DFT results

garnet phosphor {Y$_{7}$Ca$_{5}$}[Al$_{4}$Hf$_{4}$](Al$_{11}$Si$_{1}$)O$_{48}$ activated with cerium | ΔSCF with PBEsol | optical emission energy: 2.569 eV
orthorhombic Ba1 Mo4 P4 (space group Cmmm), (001) surface plane | GGA-PBE | surface formation energy: 0.67 J m-2
GaN: GaN with 1 Si added and 2 Ga removed, in charge state −2, structure 202a41 | Our DFT code (PBEsol) | energy relative to the starting structure: -0.55 eV
monoclinic N6 Nb3 Y1 (space group C2) | r²SCAN | ρ$_{calc}$: 5.36 g/cm³ | atomisation energy per atom: 6.39 eV/atom
monoclinic Li2 O4 Pb1 Zn1 (space group P2/m) | r2SCAN+rVV10 | calculated band gap E$_{g}$: 1.51 eV
cubic Cs2 Ge2 O3 (space group I2$_{1}$3) | r²SCAN | magnetic moment per atom: 0.00 μB per atom
cubic Cl1 Mo1 S1 (space group F$\bar{4}$3m) | HSE06+D3 | calculated smallest valence-to-conduction band separation at the same k-point: 1.91 eV | ρ$_{calc}$: 5.01 g/cm³ | energy relative to competing phases: -22 meV per atom
hexagonal Ru1 Sn1 (space group P6/mmm) | r²SCAN (remark: the magnetic order is undecided) | magnetic moment per atom: 0.00 μB per atom
ballistically displaced Cd in AlAs subjected to +2% strain | VASP (LDA) | minimum electron energy for atomic displacement: 291 keV | formation energy E$_{f}$ of the Frenkel pair: 3.91 eV | activation energy for return: 0.261 eV | relaxation volume of the pair: -4.36 Å^3
tetragonal Hf1 Se1 Ti1 (space group P4/nmm), (001) surface plane | r2SCAN+rVV10 | E$_{vac}$ − E$_{F}$: 3.77 eV
orthorhombic Ag1 Y2 (space group Pnma) | r²SCAN | ρ$_{calc}$: 5.83 g/cm³ | energy relative to competing phases: -6 meV per atom | atomisation energy per atom: 3.92 eV/atom | electronic density of states at the Fermi level N(E$_{F}$): 0.89 per eV per atom
2H-CdI2 (space group P-3m1) | DD-RSH-CAM with spin-orbit coupling | calculated band gap E$_{g}$: 3.77 eV; vs lab value: band gap 3.48 eV (an indirect gap, at 77 K, by optical absorption, on a single crystal)
rhombohedral As5 K1 Th3 Y1 (space group R3m) | r²SCAN | magnetic moment per atom: 0.00 μB per atom
tetragonal Be3 Ni2 Pt3 (space group P4/mmm) | GGA-PBE | ΔH$_{f}$: -0.45 eV/atom
α-LaS$_{2}$, interstitial H atom | r2SCAN, against HSE06's band edges | distance of the deepest charge transition level from the closer band edge: 0.29 eV | donor ionization energy: 0.29 eV | acceptor level of interstitial hydrogen above the valence-band maximum: 1.04 eV
tetragonal Pb3 Pd5 Rb1 (space group P4/mmm) | r²SCAN | ΔH$_{f}$: -0.31 eV/atom
orthorhombic Ba2 Pt1 (space group Cmcm), (010) surface plane | GGA-PBE | E$_{vac}$ − E$_{F}$: 2.33 eV
tetragonal B1 Ta2 (space group I4/mcm) | r²SCAN | average volume per atom: 13.6 Å^3/atom; vs lab value: volume 13.56 Å³/atom (diffraction)
W2O2Se5 (space group C2/c), (111) surface | r2SCAN+rVV10 (remark: perhaps lowered by a distortion) | surface formation energy: 0.45 J m-2
(CH3)(SiH3)NH on a Si–Ge dimer of Si(100) | CCSD(T) embedded in MP2 | binding energy of the undissociated molecule: 1.46 eV | E$_{a}$ (H transfer): 0.754 eV | binding energy of the dissociated molecule: 2.57 eV | energy released by dissociation (−ΔE$_{diss}$): 1.11 eV
CsThNi4Ge4 (space group P4/mmm) | r2SCAN+rVV10 | ΔH$_{f}$: -0.38 eV/atom
spinel Sn$_{3}$N$_{4}$ | HSE | calculated band gap E$_{g}$: 1.71 eV; vs lab value: band gap 1.6 eV (powder, soft X-ray absorption and emission spectroscopy)
tetragonal Ag1 H2 Na1 (space group I$\bar{4}$2d) | r²SCAN | magnetic moment per atom: 0.00 μB per atom
Heusler Cu2ZrAl (space group Fm-3m), (100) surface | r²SCAN | surface formation energy: 2.00 J m-2